Formula & Space group & Method & Result & expt. \\
\hline
rhombohedral PbBr2 & R-3m & r²SCAN0 & calculated smallest direct gap 4.344 eV & PbBr2 (Pnma): optical gap 3.93 eV (8 K, two-photon excitation spectroscopy) \\
cubic Ag8S & F-43m & r2SCAN & density 8.133 g/cm³; mean distance to the nearest neighbour 2.655 Å; lattice constant a 9.008 Å; shortest distance from Ag to another atom 2.279 Å & - \\